Simulation summary

At the DFT (PBEsol) level, Ru$_{2}$RhPt (space group #156) (-3.6% uniaxial strain along [1-100]) shows an atomic volume of 13.6 Å^3/atom.
According to EAM (force field), Pd$_{2}$CoNi (space group #187) (remark: without LO-TO splitting) has a highest-frequency Γ mode without LO–TO splitting of 255 cm⁻¹.
At the WC level, rutile (TiO$_{2}$) shows a min. optical phonon freq. at Γ (imag. as negative) of 83.70 cm⁻¹.
According to MACE-MPA-0 (machine-learned potential), KPtS$_{6}$I (space group #149) (-0.75% biaxial strain in the (10-10) plane) has an atomic volume of 29.7 Å^3/atom.
At the DFT (PBEsol) level, body-centered cubic Nb (at 8 GPa) shows an atomic volume of 16.8 Å^3/atom. Experiment gives Nb (Im-3m) at ambient pressure a volume of 18.07 Å³/atom (diffraction).
At the MS2 level, Ga2Al3Sb4As (space group Imm2) shows an electron effective mass of 0.12 m_e.
At the GFN1-xTB (tight binding) level, B2NP (space group R3m) (-1.5% biaxial strain in the (0001) plane) shows a min. optical phonon freq. at Γ (imag. as negative) of 280.7 cm⁻¹.
At the PET-MAD-S 1.6 (machine-learned potential) level, SiO$_{2}$ (space group #33) (-1.5% uniaxial strain along [001]) shows an atomic volume of 14.5 Å^3/atom. Measurements on unstrained SiO2 (P3121) find a volume of 12.62 Å³/atom (diffraction).
According to PBE+U, NiSnP$_{2}$O$_{8}$ (space group #26) has a cell parameter a of 5.900 Å, a b-axis lattice constant of 4.933 Å and a cell parameter along the c axis of 10.01 Å.
At the DFT-LDA level, W$_{3}$GeSi$_{5}$ (space group #8) (+3% uniaxial strain along [010]) shows an atomic volume of 13.8 Å^3/atom.
At the DFT-LDA level, Ta$_{3}$WC$_{4}$ (space group #10) shows a DOS within ~0.4 eV of E$_{F}$ of 0.335 states/eV per atom and a relative energy vs. C2/c ordering of 0.854 meV/atom.
At the vdW-DF-cx level, Sb$_{2}$Te$_{3}$ (space group #166) shows an elastic tensor component C$_{44}$ of 41.80 GPa and an isotropic Poisson ratio (VRH) of 0.255.
At the DFT (PBE) level, Hf4VCN4 (space group R3m) shows a DOS within ~0.2 eV of E$_{F}$ of 0.426 states/eV per atom.
At the DFT (PBEsol) level, KCuO (space group #139) shows an incompressibility of 34 GPa.
At the rev-vdW-DF2 level, HfZr$_{2}$VO$_{8}$ (space group #156) shows a net spin moment of 0.08 μB/atom.
At the HSE06@PBE level, KYS$_{2}$ (space group #166) (+1.5% biaxial strain in the (0001) plane) shows a calculated bandgap of 3.55 eV. In the lab, KYS2 (R-3m) shows a band gap of 4.01 eV (doped, band edge in photoluminescence excitation).